SnCdCu2S2Te2 (Fmm2) was studied in PET-OMat-S (machine-learned potential), where its volume per atom equals 26.1 Å³/atom. Within PET-OMat-S (machine-learned potential), In4N2S2Se (C2/m) is found to have a ΔHf of -0.12 eV atom⁻¹. Ba2SrZn3O6 (C2) was studied in HISS, where its incompressibility equals 100 GPa. MgCd3S4 (P-43m) was studied in PET-OMAD-S (machine-learned potential) (remark: without LO-TO splitting), where its highest optical phonon frequency at Γ equals 329 cm-1. D022 Al3Ta (I4/mmm) was studied in PBEsol, where its volume per atom equals 15.6 Å³/atom. Experiment gives it a volume of 15.75 Å³/atom (293 K, diffraction). Within DSH, Pb2RbCsBr6 (Pmn21) is found to have a calculated lowest direct band-gap energy E_dir of 4.726 eV. Within SevenNet-0 (machine-learned potential), NbGaO4 (F-43m) is found to have a lowest q = 0 optical phonon frequency ν_opt (minus sign if imaginary) of 44.66 cm-1. GeSi2 (P3m1) (+2.4% uniaxial strain along [0001]) was studied in HSEsol, where its calculated lowest direct band-gap energy E_dir equals 1.982 eV. PtZrHfTe5S (Cm) was studied in BLYP (remark: doubtful: it includes the strain energy of another functional's geometry), where its mixing enthalpy with respect to Cm HfZrPtS6 and Cm HfZrPtTe6 equals 35.78 meV atom⁻¹. AuPd3 (I4/mmm) (on the lattice of AuCu3) was studied in AM05, where its average DOS within approximately ±0.2 eV of the Fermi level equals 1.283 states/eV per atom and its avg. Fermi velocity vF equals 3.152 10⁵ m/s. Within rMS-RPBEl, InSrNaF6 (P312) (P = 10 GPa) is found to have a volume per atom of 14.5 Å³/atom. Ta2N (P63/mmc) was studied in r²SCAN, where its ΔHf equals -0.79 eV atom⁻¹. In the lab, Ta2N (hexagonal) shows a formation enthalpy of -272.4 kJ/mol (298 K).